Crystal; Symmetry; System; expt.; Theory; Remark; Result
trigonal PbSiC2; P3m1; N_{C} defect (next to 1 Si), 25% N; -; TASK; doubtful; "net μ_spin per cell 0.187 μ_B; largest local spin magnetic moment μ_spin 0.045 μ_B"
monoclinic ordered Sn0.5Ge0.5S2; P2/m; atomically thin sheet, 2 layers; -; HSE06@PBE; -; theoretical electronic band gap 1.61 eV
monoclinic ordered Sn0.5Ge0.5O2(010) slab; P2_1/c; 7.5 Å film; -; DFT (PBE); -; IP 7.50 eV
TiO2(B); C2/m; -; band gap 3.0 eV (TiO2 (B), n-type); PBE+U; -; theoretical electronic band gap 3.00 eV
rhombohedral Cu3TeS3Cl; R3m; -; volume 20.34 Å³/atom (293 K, diffraction); DFT (PBE); -; cell volume per atom 20.7 A^3/atom
orthorhombic TaMo2N3; Pmm2; -; -; SCAN; -; density of states within about 0.4 eV of the Fermi energy 0.427 states/eV per atom
Cd8S7Se; Cmmm; neutral S vacancy (site 2 of 3), 32-atom cell; -; r2SCAN meta-GGA; -; "mean outward NN displacement Δr around the defect 0.075 Å; maximum host-atom displacement Δr_max 0.137 Å"
Ag3Cu2In; P-6m2; -; -; DFT (PBE); -; "lattice parameter a 2.966 Å; cell parameter along the c axis 13.41 Å"
monoclinic ordered Sn0.125Si0.375Ge0.5; Pm; neutral v_{Ge} defect (next to 2 Ge and 2 Sn), 32-atom cell, from the pure elements; -; DFT-LDA; doubtful: it includes the strain energy of another functional's geometry; defect formation enthalpy ΔHf 1.34 eV
monoclinic In5GaAl2N8; Pm; -; -; DFT-LDA; -; theoretical electronic band gap 0.78 eV
cubic PdMg3(111) slab; Pm-3m; 12.0 Å film; -; DFT (PBEsol); -; vacuum work function 4.07 eV
tetragonal YSi2TaO8; I-4m2; -; -; MACE-MPA-0 (machine-learned potential); -; "elastic modulus C44 76.45 GPa; Hill-averaged Poisson ratio 0.307; speed of sound (longitudinal, polycrystalline) 7.494 km s⁻¹; polycrystalline transverse sound velocity 3.953 km s⁻¹; θD from the mean sound velocity 584.3 K"
hexagonal BN (boron nitride); P-6m2; atomically thin sheet, 4 layers; BN (cubic, F-43m): electron affinity -0.3 eV; rev-vdW-DF2; doubtful; CBM depth below vacuum 1.74 eV
monoclinic ordered Hf0.5Zr0.5O2(010) slab; P2_1/m; 3.6 Å film; -; DFT (PBEsol); -; CBM depth below vacuum 2.44 eV
Li2SiO3; Cmc21; (110) surface, 14.0 Å film; -; r2SCAN meta-GGA; -; IP 6.02 eV
orthorhombic AgTaS3; Cmcm; As_{S} defect (4-fold site), 1 in 18; -; AM05; -; density of states within about 0.4 eV of the Fermi energy 0.147 states/eV per atom
GaVC2; R3m; (11-20) surface, 4.9 Å film; -; DFT (PBEsol); -; surface energy σ 2.08 J m⁻²
rock-salt tantalum carbide; -; neutral v_{Ta} defect, 32-atom cell, C-rich; -; DFT (PBEsol); -; defect formation enthalpy ΔHf 3.22 eV
rhombohedral Sb2SeTe2; R3m; atomically thin sheet, 1 layer; -; PET-OMat-S+D3(BJ) (machine-learned potential); -; formation energy per atom -0.09 eV atom⁻¹
tetragonal ordered Hf0.5Ti0.5O2(100) slab; I-4m2; 3.9 Å film; -; r2SCAN meta-GGA; -; surface energy σ 0.84 J m⁻²
1T-titanium diselenide; -; atomically thin sheet, 1 layer; -; DFT-LDA; -; density of states within about 0.2 eV of the Fermi energy 0.316 states/eV per atom
orthorhombic YbScSi2; Amm2; Ga_{Si} defect (8-fold site), under +0.75% of biaxial strain in the (100) plane (on the ordered crystal's own axes), 25% Ga; -; r2SCAN meta-GGA; -; density of states within about 0.4 eV of the Fermi energy 0.560 states/eV per atom
monoclinic copper(II) fluoride(001) slab; P2_1/c; 7.0 Å film; -; DFT (PBE); doubtful; density of states within about 0.2 eV of the Fermi energy 0.695 states/eV per atom
cubic perovskite strontium titanate; -; neutral v_{Sr} defect, 40-atom cell; -; RPBE; -; largest local spin magnetic moment μ_spin 0.000 μ_B